First-principles data

| crystal | space group | system | functional | remark | result | expt. |
|---|---|---|---|---|---|---|
| TiNbMoZn (1 1 0) | P4mm, #99 | 9.2 Å thick film | DFT-LDA | - | work function 4.28 eV | - |
| BaMgGe | P4/nmm, #129 | - | DFT (r2SCAN) | - | average volume per atom 28.8 A^3/atom | volume 28.42 Å³/atom (diffraction) |
| ordered Mg0.2Cd0.8S0.6Se0.4 | Cm, #8 | Pb incorporated on the Cd sublattice (site 4 of 4), site fraction 1/16 | GW (G₀W₀@r2SCAN) | - | theoretical largest gap near EF 2.021 eV; theoretical ε(lowest unoccupied) − ε(highest occupied) 2.021 eV | - |
| AuCuTeSe3 | P21/m, #11 | Sb incorporated on the Te sublattice, site fraction 1/4 | hybrid DFT (HSE06) | doubtful: it includes the strain energy of another functional's geometry | substitutional energy 0.91 eV | - |
| Ag2ClBr | I-42d | (110) surface, 10.6 Å film | MS2 | - | ionization potential 6.40 eV | - |
| RaMn2O3 | C2/m, #12 | neutral Mn vacancy, 36 atoms per supercell, pure elements as reference | DFT (PBEsol) | - | E_f -0.35 eV | - |
| IrCuB (1 0 0) | Fdd2, #43 | 8.6 Å thick film | r2SCAN+SOC | - | work function 5.04 eV | - |
| Sr3Au2Ge2 (0 0 1) | C2/m, #12 | 21.7 Å thick film | DFT (r2SCAN) | - | DOS within ~0.2 eV of EF 0.688 states/eV per atom | - |
| Pd4AuZn5 | P4/mmm, #123 | - | N12 | - | DOS within ~0.4 eV of EF 0.280 states/eV per atom | - |
| Ti3NbRu3Co | Amm2, #38 | neutral Ti vacancy (site 1 of 2), 32-atom host supercell | DFT (r2SCAN) | - | mean outward displacement of first-shell atoms from the defect site 0.044 angstrom; largest atomic shift in the host crystal 0.127 angstrom | - |
| Sc5GeTe5 | C2/m, #12 | - | DFT (r2SCAN) | - | DOS within ~0.4 eV of EF 0.304 states/eV per atom | - |
| Hf2V3W4 | Immm, #71 | - | DFT (r2SCAN) | - | density ρ 14.20 g/cm^3; avg. NN distance rNN 2.643 angstrom; lattice parameter along the a axis 3.167 angstrom; lattice constant b 9.508 angstrom; unit cell dimension c 9.671 angstrom; mean bond length at the Hf site for 14-fold coordination 2.997 angstrom | - |